DFT results

PBE gives ordered Mg0.5Zn0.5Se in P3m1, no. 156 an E_form of -0.97 eV per atom.

PBEsol gives the (110) face of VPtNi in Pmmm, no. 47 (thickness t = 6.4 Å) an average nearest-neighbor distance ⟨d_NN⟩ of 2.494 Å, a slab thickness d between the centres of the outermost atoms of 4.238 Å and a minimum atomic pair distance r_min of 2.398 Å.

PBE gives hexagonal perovskite RbNiCl3 a maximum local spin moment of 1.457 Bohr magnetons. As measured, RbNiCl3 (P63/mmc) has an ordered moment of 1.3 μB (for Ni, extrapolated to 0 K, neutron diffraction).

PBEsol predicts that the (110) face of GaP (thickness t = 7.7 Å) has an ionization potential (IP) of 5.35 eV. Experiment gives the (110) surface of GaP (F-43m) an ionisation energy of 6.01 eV ((110) face).

r2SCAN predicts that ScAl2InO6 in R3, no. 146 (remark: doubtful: it includes the strain energy of another functional's geometry) has an energy relative to the composition-weighted average of ScAl3O6 and ScIn3O6 in their R3 forms of 53.58 meV/atom.

PBE+D3(BJ) gives 3R-WS2 in R3m, no. 160 a cell parameter a of 3.156 Å, a lattice constant c of 18.10 Å, a density of 7.910 g/cc, an average nearest-neighbor distance ⟨d_NN⟩ of 2.408 Å and an average spacing between adjacent layers of 6.033 Å. As measured, WS2 (R3m) has a = 3.162, c = 18.5 Å (rhombohedral) and a density of 7.73 g/cm³ (3R).

PBEsol gives a neutral Au_i center in AuAg9In2 in P4/mmm, no. 123 (24-site supercell) a DOS within ~0.4 eV of E_F of 0.272 states/eV per atom.

PBEsol gives AlSb in Cmcm, no. 63 a DOS within ~0.2 eV of E_F of 0.323 states/eV per atom.

PBE predicts that ordered Ga0.75Al0.25N in Pm, no. 6 has an average bond length from Ga to its 4 closest atoms of 1.967 Å.

r2SCAN gives a neutral Vac_In center (next to 1 P and 3 Sb) in In5P2AsSb2 in Cm, no. 8 (30-site supercell) (remark: doubtful: the moment doesn't fit the electron count, so bands are partly filled on this k-mesh) a cell spin magnetic moment of 0.778 Bohr magnetons and a maximum local spin moment of 0.259 Bohr magnetons.

PBE+D3 gives a Hg_Li center in LiAlPI in R3m, no. 160 (1 of 7 replaced) (remark: doubtful: it includes the strain energy of another functional's geometry) a substitutional energy of 0.58 eV.

MS2 predicts that ordered GaP0.5As0.5 in Pmn21, no. 31 (remark: doubtful: it includes the strain energy of another functional's geometry) has an E_form of -0.36 eV per atom.

PBEsol predicts that the (110) face of RuAl2Co in Fm-3m, no. 225 (thickness t = 4.1 Å) has an E_vac − E_F of 4.85 eV.

PBEsol gives Ti3CN2 in C2/m, no. 12 a DOS within ~0.4 eV of E_F of 0.343 states/eV per atom.

PBE gives Al3InBP5 in Cm, no. 8 an E_form of -0.37 eV per atom.

r²SCAN+D3(BJ) predicts that MoSeS in C2/m, no. 12 has a mean atomic volume of 19.2 Å3/atom.